PBE+D3(BJ) run on BiSeI (bismuth selenoiodide) in Pnma, -0.8% uniaxial strain along [010] finished: lattice constant a = 8.664 Å, lattice constant b = 4.175 Å, lattice constant c = 10.56 Å, density = 7.215 g/cm³, mean distance to the nearest neighbour = 2.920 Å, shortest distance from Bi to its first shell of neighbours = 2.756 Å; vs experimental value: BiSeI (Pnma): a = 8.707, b = 4.22, c = 10.584 Å (on the paper's own axes); unstrained BiSeI (Pnma): density 7.16 g/cm³ (298 K, X-ray)
GGA-PBEsol run on tetragonal hafnia, +3% biaxial strain in the (001) plane finished: lattice constant a = 3.659 Å, lattice constant c = 5.078 Å, density = 10.28 g/cm³, mean distance to the nearest neighbour = 2.085 Å, shortest distance from O to its first shell of neighbours = 2.085 Å, longest distance from O to its first shell of neighbours = 2.642 Å; vs experimental value: unstrained HfO2 (tetragonal, P42/nmc): density 10 g/cm³ (high-temperature form)
GGA-PBE run on LiPt6Pd in P4/mmm, -2% uniaxial strain along [001] finished: lattice constant a = 3.942 Å, lattice constant c = 7.708 Å, density = 17.80 g/cm³, mean distance to the nearest neighbour = 2.732 Å, shortest distance from Li to its first shell of neighbours = 2.713 Å, longest distance from Li to its first shell of neighbours = 2.787 Å
GGA-PBE run on SrMnO3 in P63/mmc, spins ferromagnetic finished: lattice constant a = 5.482 Å, lattice constant c = 4.883 Å, density = 4.980 g/cm³, mean distance to the nearest neighbour = 2.076 Å
GGA-PBEsol run on HgZn3S3Se in P3m1 finished: lattice constant a = 3.907 Å, lattice constant c = 12.96 Å, density = 5.545 g/cm³, mean distance to the nearest neighbour = 2.362 Å
GGA-PBE run on Tl3ClBr2 in P-6m2, -1.2% biaxial strain in the (0001) plane finished: lattice constant a = 4.531 Å, lattice constant c = 12.41 Å, density = 6.084 g/cm³, mean distance to the nearest neighbour = 3.318 Å, shortest distance from Cl to its first shell of neighbours = 3.270 Å, longest distance from Cl to its first shell of neighbours = 3.270 Å
r²SCAN run on ordered Cd0.25Zn0.75Se0.5Te0.5 in Pm finished: lattice constant a = 5.964 Å, lattice constant b = 4.226 Å, lattice constant c = 8.552 Å, density = 5.559 g/cm³, mean distance to the nearest neighbour = 2.534 Å, β of the conventional cell = 90.24 °
GGA-PBE run on ordered Cd0.25Zn0.75S0.5Se0.5 in P3m1, at 8 GPa finished: lattice constant a = 3.856 Å, lattice constant c = 12.93 Å, density = 5.292 g/cm³, mean distance to the nearest neighbour = 2.353 Å